Computed values

MgO6SrTi2 (#225) | r²SCAN+D3(BJ) | Γ-point frequency of the computational cell's topmost phonon branch: 904.8 cm-1
Ag2F6Pt (#148) | DFT-LDA (remark: doubtful: it relaxed to a cell whose proportions differ from the given one's by over 8%) | average volume per atom: 12.7 Å^3/atom
orthorhombic tantalum(V) nitride | r2SCAN meta-GGA (remark: without LO-TO splitting) | maximum zone-center phonon frequency (no LO-TO splitting): 898 cm-1; vs expt.: Ta3N5 (orthorhombic Ta3N5, Cmcm): highest zone-centre phonon 910 cm⁻¹ (film, 300 K, Raman spectroscopy)
BaPb2I6 (R-3m) | r²SCAN+rVV10 | unit cell dimension a: 4.735 angstrom | cell parameter along the c axis: 62.81 angstrom | D_calc: 5.364 g cm⁻³ | nearest-neighbor distance averaged over all atoms: 3.307 angstrom
cotunnite-type calcium fluoride | HSE06+BSE | refractive index n at 589 nm with electron-hole interaction: 1.606; vs expt.: CaF2 (Fm-3m): refractive index 1.4 (average value)
Au3CuF8 (#12) | HSE06+D3(BJ) | total magnetic moment per atom: 0.00 μB/atom
L12 CrNi3, +1% uniaxial strain along [001] | AM05 | average volume per atom: 10.7 Å^3/atom
Co3NiRh2Ti2 (#69), +1.2% uniaxial strain along [001] | r2SCAN meta-GGA | DOS near E_F (about ±0.2 eV): 0.903 states/eV per atom | E(ε) − E(0): 1.264 meV/atom | uniaxial stress σ (positive in tension): 2.793 GPa